{"formula": "cubic Pr₂NiTiO₆", "sg": "Fm3̄m", "case": "at a pressure of 12 GPa", "xc": "PBEsol", "remark": "doubtful", "spin polarisation near the Fermi level [%]": 81.99}
{"formula": "Er4Ni9In13", "sg": "P-6m2", "xc": "PBE", "volume [Å³ per atom]": 20}
{"formula": "trigonal Hf₃ZrS₃Se₅", "sg": "P3m1", "xc": "vdW-DF-C09", "volume [Å³ per atom]": 23}
{"formula": "monoclinic Th₂N₂BrCl", "sg": "P2₁/m", "case": "+1.5% equibiaxial strain in (001)", "xc": "r2SCAN+rVV10", "remark": "doubtful", "hole mass (harmonic mean over directions) [m_e]": 1.139}
{"formula": "2H-copper aluminum dioxide", "case": "-3.6% equibiaxial strain in (0001)", "xc": "rigid-ion Morse (force field)", "energy relative to the unstrained cell [meV/atom]": 33.98, "mean in-plane stress, positive in tension [GPa]": -16.61}
{"formula": "trigonal Lu₂ScIn₉", "sg": "P3̄m1", "case": "-2.4% equibiaxial strain in (112̄0)", "xc": "PBE", "lattice constant a [Å]": 6.399, "lattice constant c [Å]": 7.808, "density [g/cm³]": 8.365, "mean distance to the nearest neighbour [Å]": 3.165, "shortest distance from In to its first shell of neighbours [Å]": 3.146, "longest distance from In to its first shell of neighbours [Å]": 3.347}
{"formula": "zeta phase FeZn₁₃", "xc": "r2SCAN", "lattice constant a [Å]": 10.62, "lattice constant b [Å]": 7.450, "lattice constant c [Å]": 5.026, "density [g/cm³]": 7.709, "mean distance to the nearest neighbour [Å]": 2.537, "β of the conventional cell [°]": 101.0, "observed": "a = 13.424, b = 7.608, c = 5.061 Å (on the paper's own axes), density 7.18 g/cm³ (monoclinic)"}
{"formula": "cubic Na₃Hg", "sg": "Fm3̄m", "case": "at a pressure of 3 GPa", "xc": "PBEsol", "volume [Å³ per atom]": 24}
{"formula": "orthorhombic ZrWSi₄", "sg": "F222", "xc": "MS2", "density of states within about 0.2 eV of the Fermi level [states/eV per atom]": 0.244}
{"formula": "rhombohedral B₆N₅P", "sg": "R32", "xc": "GFN1-xTB (tight binding)", "remark": "without LO-TO splitting", "top optical phonon [cm⁻¹]": 1376}
{"formula": "monoclinic TiRuV₄W₂O₂₀", "sg": "Pm", "case": "+1.2% axial strain in the [001] direction", "xc": "PET-OMAD-S (machine-learned potential)", "volume [Å³ per atom]": 15}
{"formula": "In2Ga2P3As", "sg": "R3m", "case": "+1% uniaxial strain along [0001]", "xc": "r2SCAN", "mean transverse strain [%]": -0.212}